Simulation summary

YB3O6 [Ibam]; r²SCAN; shear modulus μ: 64 GPa; elastic modulus: 169 GPa
SrAg2Se2 [I41/amd]; r²SCAN; shear modulus μ: 14 GPa; elastic modulus: 38 GPa
MgSi(BO3)2 [R-3]; r²SCAN; shear modulus μ: 119 GPa; elastic modulus: 293 GPa
MnVO4 [C2/c]; r2SCAN+U; shear modulus μ: 50 GPa; elastic modulus: 122 GPa
Ag2Cu2FeGa3Se8 [P-4m2]; r²SCAN; shear modulus μ: 21 GPa; elastic modulus: 56 GPa
Li2Au5Al [Pbam]; r²SCAN; shear modulus μ: 26 GPa; elastic modulus: 72 GPa
LuCuCo2O4 [P-3m1]; r2SCAN+U; shear modulus μ: 39 GPa; elastic modulus: 106 GPa
LaFeGa4Ge2 [P4/mmm]; r²SCAN; shear modulus μ: 25 GPa; elastic modulus: 67 GPa
rutile-type RuO2, no spin; r²SCAN; shear modulus μ: 106 GPa; elastic modulus: 283 GPa
Fe3O4 [Cc]; r2SCAN+U; shear modulus μ: 66 GPa; elastic modulus: 176 GPa [experiment: Fe3O4 (Fd-3m): shear modulus 55.5 GPa (ultrasonic interferometry in a multi-anvil press); Fe3O4 (magnetite, Fd-3m): Young's modulus 219 GPa (mineral average)]
Pd3RhSe4 [P2/m]; r²SCAN; shear modulus μ: 22 GPa; elastic modulus: 60 GPa
W3Se2S14 [P1]; r2SCAN+D4; shear modulus μ: 12 GPa; elastic modulus: 32 GPa
TiSe2 [R-3m]; r2SCAN+rVV10; shear modulus μ: 17 GPa; elastic modulus: 44 GPa
CsLiFeCrV2O9 [P21/m]; r²SCAN; shear modulus μ: 28 GPa; elastic modulus: 73 GPa
tau-boride Co20Al3B6; r²SCAN; shear modulus μ: 109 GPa; elastic modulus: 280 GPa
mackinawite (FeS) [P4/nmm]; r²SCAN; shear modulus μ: 17 GPa; elastic modulus: 40 GPa
InGeSb [Pnma]; r2SCAN+rVV10; shear modulus μ: 27 GPa; elastic modulus: 68 GPa
HgSn2SbAs [Imma]; r2SCAN+rVV10; shear modulus μ: 17 GPa; elastic modulus: 47 GPa
KCN [P1]; r²SCAN; shear modulus μ: 9 GPa; elastic modulus: 25 GPa
CaSc2O4 [Fd-3m]; r²SCAN; shear modulus μ: 52 GPa; elastic modulus: 139 GPa
Li7Mn9Rh7O32 [P1]; r2SCAN+U; shear modulus μ: 64 GPa; elastic modulus: 166 GPa
V3ZnN [R-3m]; r²SCAN; shear modulus μ: 86 GPa; elastic modulus: 220 GPa
Ga2V3S6 [P-3]; r2SCAN+rVV10; shear modulus μ: 41 GPa; elastic modulus: 104 GPa
NiPd [P4/mmm]; r²SCAN; shear modulus μ: 68 GPa; elastic modulus: 183 GPa